## Zn3TeS2 [Cmc21]
r²SCAN+rVV10 results
modulus of rigidity: 31 GPa
E: 81 GPa

## hafnium monoboride [No. 166]
DFT (r2SCAN) results
atomic volume: 13 Å3/atom

## PdSnSe₂ [No. 31], (101) facet, sites: 1
RPA, on RPBE's structures results
oxygen adsorption energy in the random phase approximation: 1.32 eV

## Mg₂HgTe₃ [No. 9]
HSE06+D3 results
theoretical direct gap E_g^dir: 2.24 eV
bandgap calculated with spin–orbit coupling (SOC): 1.96 eV
crystallographic density D_x: 5.39 g/cc
energy relative to competing phases: 55 meV per atom

## CaYIn [No. 194]
DFT (r2SCAN) results
bulk modulus B: 45 GPa

## LaCo8Si5 [I4/mcm]
DFT (r2SCAN) results
net spin moment: 0.6 μB/atom

## Y₂O₂(O₂) [No. 12]
hybrid DFT (HSE06) results
electron Fermi-surface complexity factor calculated with the HSE06 hybrid functional: 3.2
smallest principal electron effective mass (HSE06): 0.73 m_0
largest principal electron effective mass (HSE06): 4.77 m_0
smallest HSE06-calculated vertical energy difference between the electron band and the next band near the CB edge: 0.46 eV
assured n-type complexity factor calculated with the HSE06 hybrid functional: 3.1
assured HSE06 electron DOS effective mass: 2.39 m_0

## Mg4CdTe5 [P3m1], (11-21) surface
DFT (r2SCAN) results
specific surface energy: 0.4 J m⁻²

## Ga2Se5 [Cc]
optB86b-vdW results
atomic volume: 25 Å3/atom

## cadmium selenite [No. 62]
derived from HSE06, and from the study of self-trapping (r²SCAN+rVV10, with the carrier's self-interaction removed), with any spin-orbit correction results
theoretical band gap (including any spin-orbit correction) minus the self-trapped hole level depth: 3.41 eV

## NaCl·2H₂O [No. 14]
r²SCAN+rVV10 results
formation energy: -1.3 eV per atom

## Ti₅In₂Sb [No. 139], (114) facet
the study of adsorption in HSE06 (starting from r²SCAN's structures) results
energy of hydrogen adsorption with the Heyd–Scuseria–Ernzerhof (HSE06) functional: -1.556 eV
E_ads of CO (HSE06): -3.11 eV
HSE06 adsorption energy difference E_ads(H) − E_ads(CO): 1.55 eV

## indium gallium zinc oxide [No. 160]
r²SCAN, without spin-orbit coupling, over all directions results
average electron effective mass: 0.23 m_0
expt.: ZnInGaO4 (amorphous): electron mass 0.34 m_e

## inverse spinel magnesium indium oxide [No. 74], (110) facet
HSE06, as a correction to r²SCAN results
depth of the HSE06 conduction band minimum below the vacuum level: 3.89 eV
IP_HSE06: 6.86 eV

## NaYOsH6 [F-43m], Ca on Na's site
a hydrogen-like model (on r²SCAN's band mass) results
remark: a hydrogen-like estimate
deepest defect level from the nearest band edge (HSE06): 0.07 eV
HSE06 dopant donor ionization energy E_C − E_D: 0.07 eV

## WAl₆ [No. 63]
r²SCAN+rVV10 results
atomic volume: 17 Å3/atom

## Mo6Fe3NiN2 [P21], (10-2) surface
DFT (r2SCAN) results
work function φ: 4.0 eV

## Pb3V2O8 [R-3m], (10-11) surface, another cut
DFT (r2SCAN) results
remark: perhaps lowered by a distortion
specific surface energy: 0.6 J m⁻²

## Sr2CaWO6 [I4/m]
hybrid DFT (HSE06) results
theoretical direct gap E_g^dir: 4.61 eV
expt.: Sr2CaWO6 (double perovskite, P21/c): band gap 3.51 eV (powder, optical gap quoted from earlier work)

## Mo₂SeS₃ [No. 11]
G0W0 from r²SCAN results
theoretical difference between the direct and fundamental G0W0 band gaps without excitonic effects: 0.50 eV

## Nb₈Os [No. 139]
DFT (r2SCAN) results
crystallographic density D_x: 9.87 g/cc
energy relative to competing phases: 12 meV per atom
energy of cohesion: 6.76 eV per atom
density of states at the Fermi energy: 0.93 per eV per atom

## La₁₅YCu₁₆O₄₈ [No. 8]
r²SCAN+U results
formation energy: -2.3 eV per atom

## Pd₇Se₄ [No. 18], (001) facet
the study of adsorption in HSE06+D4 (starting from r²SCAN's structures) results
ΔE_ads(OH) at the HSE06-D4 level: 0.94 eV

## Nowotny–Juza lithium zinc arsenide, (111) facet
DFT (r2SCAN) results
remark: may be polar
specific surface energy: 0.6 J m⁻²